| Crystal | Symmetry | Case | Method | Remark | Result | observed |
|---|---|---|---|---|---|---|
| TlSbF4 | C2 | - | DFT-PBEsol | doubtful: two programs disagree under PBEsol | electron band mass 0.87 m₀ | - |
| In2Sc3GaN6 | Pm | - | hybrid DFT (HSE06) | - | calculated bandgap 2.38 eV | - |
| A15 Nb3In | - | uniaxially strained by +1.5% along [110] | hybrid DFT (HSE06) | - | calculated bandgap 0.00 eV | unstrained Nb3In (Pm-3n): band gap 0 eV (a metal, no gap) |
| PbGeTe6 | No. 123 | - | r2SCAN+rVV10 | - | density of states within about 0.2 eV of the Fermi energy 0.377 states/eV per atom | - |
| La3Au2Ga2 | C2/m | - | hybrid DFT (HSE06) | - | density of states within about 0.2 eV of the Fermi energy 0.554 states/eV per atom | - |
| Sn2Ge11Si | No. 160 | - | PET-MAD-S 1.6 (machine-learned potential) | - | E_form 0.06 eV/atom | - |
| Cd4ZnSe3STe | No. 5 | ordering with Imm2 symmetry, 40% of pairs unlike | hybrid DFT (HSE06) | - | lattice parameter a 6.076 Å; b lattice parameter 30.49 Å; c 4.287 Å; volumetric mass density 5.381 g/cc; average nearest-neighbor distance ⟨d_NN⟩ 2.602 Å | - |
| CaLiAs | No. 187 | - | PET-OMAD-S (machine-learned potential) | - | atomic volume 20.8 Å³ per atom | - |
| MnFeSn | Pnma | - | DFT (r2SCAN) | - | net magnetization 2.12 μB per atom | - |
| TiSeS4 | P2/m | - | PET-OMAD-S+D3(BJ) (machine-learned potential) | doubtful: it relaxed to a cell whose proportions differ from the given one's by over 8% | atomic volume 18.2 Å³ per atom | - |
| MgCo2 | No. 227 | - | SCAN+rVV10 | - | atomic volume 12.9 Å³ per atom | - |
| C12H12S4 | No. 14 | pressurized to 3 GPa | DFT (LDA) | - | calculated smallest direct gap 0.846 eV | - |
| BaSrCdLaTe4 | No. 74 | ordering with Imma symmetry, 100% of pairs unlike | hybrid DFT (HSE06) | doubtful: it includes the strain energy of another functional's geometry | total-energy difference E − E(ordered P2/m) 15.37 meV atom⁻¹ | - |
| C6Cl4F8N2O6 | No. 2 | - | vdW-DF3-opt2 | doubtful | harmonic mean of the directional hole effective masses 2.731 m₀ | - |
| NbFe2Ni5 | No. 139 | cell parameters taken from CrFe2Ni5 | DFT-PBEsol | - | bulk modulus B 281 GPa | - |
| Ga4Al2N5P | No. 8 | pressurized to 6 GPa | mTASK | - | median energy of optical excitations 8.434 eV | - |
| Na2PdNiH6 | No. 164 | - | OFR2 | - | density of states within about 0.2 eV of the Fermi energy 0.130 states/eV per atom | - |
| Zr4N2O5 | I4cm | -1% biaxial strain in the (110) plane | rev-vdW-DF2 | - | calculated bandgap 2.33 eV | - |
| matlockite-type BaFCl | P4/nmm | on the lattice of BaFBr | DFT-PBEsol | - | softest optical mode frequency at q = 0 (negative if unstable) 73.94 cm-1; direction-averaged optical dielectric constant 2.930; orientationally averaged refractive index in the long-wavelength limit 1.712; signed birefringence (n_ε − n_ω) -0.015 | unstrained BaFCl (tetragonal, P4/nmm): refractive index 1.64 (at 589 nm, single index listed) |
| CsErO2 | No. 166 | cell parameters taken from CsScO2 | DFT-PBEsol | - | average nearest-neighbor distance ⟨d_NN⟩ 2.391 Å; average distance from the Er site to its 6 nearest neighbors 2.224 Å | - |
| MgHf2Ni9 | P4/mmm | - | DFT (r2SCAN) | - | atomic volume 12.2 Å³ per atom | - |
| ScNb3C2P2 | No. 156 | uniaxially strained by -0.5% along [1-100] | PET-OMAD-S (machine-learned potential) | - | atomic volume 13.6 Å³ per atom | - |
| Hf6CoTe2 | No. 189 | - | hybrid DFT (HSE06) | - | calculated bandgap 0.00 eV | - |
| NaLiRaSnSe4 | I-4 | - | DFT (r2SCAN) | - | atomic volume 29.5 Å³ per atom | - |